| compound | space group | system | theory | remark | result | experiment |
|---|---|---|---|---|---|---|
| SrZnNiO3 | Pmc21 | - | PET-OMat, harmonic, on a structure that the potential relaxed and DFT didn't | - | frequency of the softest zone-centre optic mode with a machine-learning interatomic potential (negative when imaginary) 18 1/cm; maximum phonon frequency at Γ from a machine-learned interatomic potential (no NAC) 606 1/cm; lowest phonon frequency at cell-doubling wavevectors from a machine-learning potential (negative if imaginary) 9 1/cm; MLIP minimum phonon frequency ω_min (negative if imaginary, otherwise 0) 0 1/cm; phonon ω_max (MLIP) 606 1/cm; ⟨ω_ph⟩ (ML potential) 263 1/cm | - |
| CaNiO2 | Pmmn | - | r2SCAN+U | - | E_form -2.1 eV atom⁻¹ | - |
| Li3MnBiTe | R-3m | - | r2SCAN+rVV10, by a search for non-collinear orders | - | total magnetic moment allowing for noncollinear order 0.00 μB per formula unit | - |
| Ir2WO6 | P321 | - | B3LYP | - | E_form -1.4 eV atom⁻¹ | - |
| Bi2Ge2Se5 | P-3m1 | - | r2SCAN+D4 | - | volume per atom 27 A^3/atom | - |
| Ni2Co2SeS7 | Pm | - | r²SCAN | - | volume per atom 15 A^3/atom | - |
| CuSc2Te2F4 | I4mm | - | r2SCAN+rVV10 | - | E_form -2.7 eV atom⁻¹ | - |
| CoMnO3(OH) | Pmn21 | - | r²SCAN | - | modulus of rigidity 145 GPa; E 353 GPa | - |
| Ni2GaAs (101) surface | Pmn2_1 | spin-paired calculation | r²SCAN | - | surface energy 1.2 J m⁻² | - |
| FeNi2Bi | Amm2 | - | r2SCAN+rVV10 | the magnetic order is undecided | largest site-resolved magnetic moment 3.14 μ_B; μ_0M_s 0.72 T; Fermi-level spin polarization magnitude 32 %; energy of the lowest non-ferromagnetic order relative to the ferromagnetic state 0.0 meV per magnetic atom | - |
| YVO4 | Pbcn | spin-paired calculation | r²SCAN | - | E_form -3.3 eV atom⁻¹ | - |
| Ti2(CN2)3 | P6322 | double counting: fixed, bands: r2scan, kelvin: 600 | r2SCAN+DMFT at 600 K with a fixed double counting | - | magnetic-ion character at the poorer band edge in DMFT, set to 0 if gapless or if a wide band determines the gap 0.00 % | - |
| Cs2Fe2HfO3(PO4)2 | R32 | - | HSE06 | - | largest site-resolved magnetic moment 3.67 μ_B; μ_0M_s 0.00 T; energy of the lowest non-ferromagnetic order relative to the ferromagnetic state -314 meV per magnetic atom | - |
| ZrGa2Si | I4/mmm | - | r²SCAN | - | E_form -0.4 eV atom⁻¹ | - |
| W26S53 | Cm | - | r2SCAN+D4 | - | E_form -0.9 eV atom⁻¹ | - |
| Co8Pd | I4/mmm | compare: mixture | PBEsol against the same mixture relaxed again | - | formation energy with respect to competing phases (PBEsol) 47 meV atom⁻¹ | - |
| SnO2(N2O4) | P2_1 | - | r2SCAN+rVV10 | - | magnetic moment 0.0 μB/atom | - |
| CaHf5Pd | C2/m | - | r²SCAN | - | volume per atom 23 A^3/atom | - |
| Ba3Sb2 | I-42d | - | r2SCAN+rVV10 | - | B_0 26 GPa | - |
| CaRuSb2Te6 | P2/m | - | r²SCAN | - | computed direct band gap 0.44 eV | - |
| Ti3S4F | P1 | - | r2SCAN+rVV10 | - | mass density 3.51 g cm⁻³; signed distance to the hull of all other phases (positive above) 36 meV atom⁻¹; cohesive energy 5.46 eV atom⁻¹; density of states at the Fermi level 0.47 per eV per atom | - |
| petzite (Ag3AuTe2) | - | - | HSE06 | - | computed bandgap 0.5 eV | band gap = 0.58 eV (cubic petzite, powder, 300 K, UV-Vis-NIR diffuse reflectance) |
| Li2Zn4Co2Mn3TiO16 | P21 | - | r2SCAN+U | the magnetic order is undecided | magnetic moment 0.3 μB/atom | - |
| MgZnBeO3 | P2_1 | - | r²SCAN | - | magnetic moment 0.0 μB/atom | - |
| Sc3O4 | P321 | - | r²SCAN | - | magnetic moment 0.0 μB/atom | - |
| Sc2ZrTaN5 | Cm | - | r²SCAN | - | E_form -1.8 eV atom⁻¹ | - |
| FeN (110) surface | F-43m | - | r²SCAN | - | surface energy 1.7 J m⁻² | - |
| Zn2Ga3MoO8 | P4_322 | - | r²SCAN | - | E_form -1.9 eV atom⁻¹ | - |
| CuBi3 | Pmna | - | r2SCAN+rVV10 | - | mass density 9.63 g cm⁻³; signed distance to the hull of all other phases (positive above) 64 meV atom⁻¹; cohesive energy 2.88 eV atom⁻¹; density of states at the Fermi level 0.27 per eV per atom | - |
| BaFeN2 | Cmce | - | r²SCAN | - | computed bandgap 0.5 eV | - |
| S (111) surface | Pnnm | - | r2SCAN+rVV10 | - | surface energy 0.1 J m⁻² | - |
| Rh4SbTe3 | P1 | - | r²SCAN | - | E_form -0.4 eV atom⁻¹ | - |